## PbAs (space group P63/mmc)
rev-vdW-DF2 results
formation energy: 0.09 eV/atom

## C12H14Cl4N4O2Pt (space group P-1), at 6 GPa
MN15 results
computed band gap: 4.53 eV

## GaIn2BN4 (space group Amm2, orthorhombic)
DFT-PBEsol results
volume: 11.7 Å³/atom

## η-Sn4Au (space group Ccce, orthorhombic)
DFT-r2SCAN results
remark: doubtful: the k-mesh, or the interpolation on it, may be too coarse
density of states within about 0.2 eV of the Fermi level: 0.400 states/eV per atom

## Al3GaAsSb3 (space group P3m1, trigonal), under biaxial strain of +1% in the (10-10) plane
DFT-r2SCAN results
volume: 28.3 Å³/atom

## Sn2Ni3Co (space group P-3m1, trigonal), under biaxial strain of -3.6% in the (0001) plane
DFT-r2SCAN results
density of states within about 0.2 eV of the Fermi level: 0.628 states/eV per atom
energy relative to the unstrained cell: 47.25 meV/atom
mean in-plane stress, positive in tension: -15.81 GPa

## Sn8Ir (space group P-62m, hexagonal)
DFT-r2SCAN results
formation energy: 0.05 eV/atom

## SnNaAs (space group R-3m, rhombohedral)
DFT-HSE06 results
computed band gap: 0.24 eV
measured: SnNaAs (P63mc): band gap = 0.65 eV (powder, diffuse reflectance)

## TiAl3-type Pd3In (space group I4/mmm), -2% biaxial strain in the (001) plane
MS-B86bl results
density of states within about 0.2 eV of the Fermi level: 0.551 states/eV per atom
mean Fermi velocity: 5.163 10⁵ m/s
energy relative to the unstrained cell: 5.248 meV/atom
mean in-plane stress, positive in tension: -2.477 GPa

## In2Ga3P5 (space group Cm), +2.4% uniaxial strain along [010]
DFT-r2SCAN results
volume: 22.6 Å³/atom

## PdCaPO6 (space group P312, trigonal)
r2SCAN+rVV10 results
volume: 11.3 Å³/atom

## In3AlN2Sb2 (space group Pmm2)
PET-OMAD-S (machine-learned potential) results
lowest optical phonon at the zone centre (negative if imaginary): -215.3 cm⁻¹

## rocksalt scandium nitride (space group Fm-3m, cubic)
DFT-PBEsol results
volume: 11.2 Å³/atom
measured: volume = 11.46 Å³/atom (diffraction)

## Ga7N2P2Sb3 (space group R3m, rhombohedral), at the lattice parameters of In7N2P2Sb3
DFT-r2SCAN results
mean distance to the nearest neighbour: 2.331 Å
mean distance from the Ga site to its first shell of neighbours: 2.503 Å

## RuPd3Co2Si3 (space group Amm2)
DFT-PBEsol results
density of states within about 0.2 eV of the Fermi level: 0.883 states/eV per atom
spin polarisation near the Fermi level: -35.34 %
shear modulus (Hill average): 65.96 GPa
Young's modulus (Hill average): 179.2 GPa
largest spin moment on one atom: 0.539 μB
Poisson's ratio (Hill average): 0.359

## C2P2Te3 (space group Pnma, orthorhombic)
DFT (LDA) results
remark: doubtful: it includes the strain energy of another functional's geometry
formation energy: 1.10 eV/atom